First-principles data

We ran BEEF-vdW on Hf7SiC2N2 (Pmm2) and found that its computed band gap E_g is 0.00 eV.
We ran GGA-PBEsol on intermetallic ScFeCo (Imma) and found that its computed band gap E_g is 0.00 eV.
We ran HSE on SnO (stannous oxide) (Pnma) and found that its computed band gap E_g is 2.20 eV. When SnO (P4/nmm) is measured, the band gap is 0.7 eV (indirect, optical absorption).
We ran GGA-PBEsol on vanadium gallium fluoride (VGaF3) (Pm-3m) and found that its computed band gap E_g is 0.00 eV.
We ran HSE on B5AlN4P2 (R3) ((0001) biaxial strain, ε = +1%) and found that its computed band gap E_g is 3.39 eV.
When SnC (tin carbide) (P6_3mc) (under uniaxial strain of -0.8% in the [11-20] direction) is calculated with HSE06@PBE, the computed band gap E_g is 1.57 eV.
We ran r2SCANh on Ga5C3N (P63mc) (on the lattice of Al5C3N) and found that its computed band gap E_g is 1.46 eV.
We ran GAM on Sn5S2Se2Te (R3m) (remark: doubtful: it relaxed to a cell whose proportions differ from the given one's by over 8%) and found that its computed band gap E_g is 0.54 eV.
We ran GGA-PBEsol on Rh (rhodium metal) (Fm-3m) (+2% (110) biaxial strain, out-of-plane dimension fixed) and found that its computed band gap E_g is 0.00 eV. Experimentally, unstrained Rh (Fm-3m) has a band gap of 0 eV (a metal, no gap).
We ran HSE06+D3 on zirconium titanium platinum sulfide (Zr2TiPtS8) (P2/m) (under uniaxial strain of +2.4% in the [010] direction) and found that its computed band gap E_g is 1.24 eV.
When CdPO2F (P2_1/m) is calculated with HSE06+D3, the computed band gap E_g is 2.89 eV.
We ran HSE on BaCaAsH (P6_3mc) (fixed BaCaPH cell) and found that its computed band gap E_g is 2.37 eV.
We ran HSE12 on intermetallic Fe6In2SnPb3 (Imm2) (under an applied pressure of 3 GPa) (remark: not the ground state) and found that its computed band gap E_g is 0.00 eV.
When CClF3 (CFC-13) (Cmc2_1) (under an applied pressure of 4 GPa) is calculated with r2SCAN-L, the computed band gap E_g is 7.05 eV.
We ran evGW0@PBEsol on CSe2 (carbon diselenide) (Pa-3) (under an applied pressure of 1.5 GPa) and found that its computed band gap E_g is 3.85 eV.
We ran HSE on BaLaFeRuO6 (P-42c) (remark: doubtful) and found that its computed band gap E_g is 0.00 eV.
When beryllium mercury zinc sulfide (BeHgZn3S5) (Imm2) is calculated with HSE, the computed band gap E_g is 2.58 eV.
We ran HSEsol on indium manganese zinc fluoride (In2MnZnF6) (Fm-3m) (under uniaxial strain of -2% in the [110] direction) and found that its computed band gap E_g is 3.57 eV.
We ran LDA+U on iron lead fluoride (Fe7Pb7F34) (C2/m) (remark: not the ground state) and found that its computed band gap E_g is 0.34 eV.
When Ga3In4As4Sb3 (R3m) (+2% (0001) biaxial strain, out-of-plane dimension fixed) is calculated with LDA, the computed band gap E_g is 0.00 eV.
When IrPtRh4Ni2Al8 (Imm2) (under uniaxial strain of -3% in the [001] direction) is calculated with GGA-PBEsol, the computed band gap E_g is 0.00 eV.
We ran LDA on C10H4O2S4 (P-1) and found that its computed band gap E_g is 0.94 eV.
When B2 NiTi (under an applied pressure of 16 GPa) is calculated with LDA, the computed band gap E_g is 0.00 eV. Measurements on NiTi (austenite, Pm-3m) at ambient pressure find a band gap of 0 eV (metallic, no gap).
We ran r2SCAN+SOC on In2GeSTe2 (P3m1) and found that its computed band gap E_g is 0.00 eV.
We ran AM05 on intermetallic Ca3PdGa3Sn2 (P-62m) and found that its computed band gap E_g is 0.00 eV.
We ran LDA on C10H6S2 (P-1) (under an applied pressure of 3 GPa) and found that its computed band gap E_g is 1.97 eV.
We ran DD-RSH-CAM on yttrium silver selenide (YAgSe2) (C2/m) (fixed YAgS2 cell) and found that its computed band gap E_g is 2.33 eV.
When α-NbPt3 is calculated with SCAN, the computed band gap E_g is 0.00 eV.
We ran HSE on MgBi2O4 (C2/m) (at 4.5 GPa) and found that its computed band gap E_g is 2.78 eV.
When Cu2CdSiSe3Te (Cm) (under an applied pressure of 0.5 GPa) is calculated with HSE, the computed band gap E_g is 1.43 eV.
When intermetallic Mo2Au (I4/mmm) (under an applied pressure of 20 GPa) is calculated with LAK, the computed band gap E_g is 0.00 eV.
When HgI (mercury(I) iodide) (I4/mmm) (under an applied pressure of 0.5 GPa) is calculated with evGW@r2SCAN, the computed band gap E_g is 3.00 eV. In experiments on HgI (I4/mmm), the band gap is 2.37 eV (at 300 K, by optical absorption, on a single crystal).